First-principles data

Calculations on Ga5O7(OH) (space group P6_3mc) with r²SCAN yield a r²SCAN energy gap without spin-orbit interaction of 3.21 eV.

Calculations on BaCu4TiO(PO4)4 (space group P4/nmm) with HSE yield a calculated lowest direct bandgap of 4.17 eV.

With r²SCAN, we obtain for Ca2ScRh4As3 (space group P-4m2) an E_form of -0.97 eV per atom.

With r²SCAN, we obtain for LaY3Mn4Si4 (space group P4mm) a bare plasma frequency ω_pl of 1.12 eV, a r.m.s. Fermi speed of 1.55 ×10⁵ m/s, a ρ_0 × λ of 77.8 ×10⁻¹⁶ Ω m², a smallest intraband plasma frequency of 0.53 eV, a Drude plasma energy (maximum over directions) of 1.32 eV and an electrical resistivity times electron mean free path (ρ·λ) for transport along the best axis of 55.9 ×10⁻¹⁶ Ω m².

With r²SCAN, we obtain for LaNi4Ag (space group F-43m) an E_form of -0.14 eV per atom.

With r²SCAN, we obtain for YPd6P4 (space group P-6m2) a n(Y 4d) per atom summed over filled states of 2.1, a centroid of the occupied Y 4d PDOS (E_F = 0) of -3.56 eV, a n(Pd 4d) per atom summed over filled states of 9.2, a centroid of the occupied Pd 4d PDOS (E_F = 0) of -3.91 eV, a n(P 3p) per atom summed over filled states of 3.6 and a centroid of the occupied P 3p PDOS (E_F = 0) of -4.77 eV.

With GW (G0W0 from r2SCAN), we obtain for SrRu2O6 (space group P-31m) a calculated lowest direct bandgap of 1.75 eV, a QP renormalization factor Z_VBM of 0.69 and a Z_CBM of 0.68. In experiments on it, the band gap is 0.4 eV (single crystal, 10 K, Ru L3 RIXS).

With r²SCAN, we obtain for LaCoGa4 (space group Cmcm) a L* value of 82, a color coordinate a* of 0.00, a color parameter b* of 3 and a chroma C* of 3.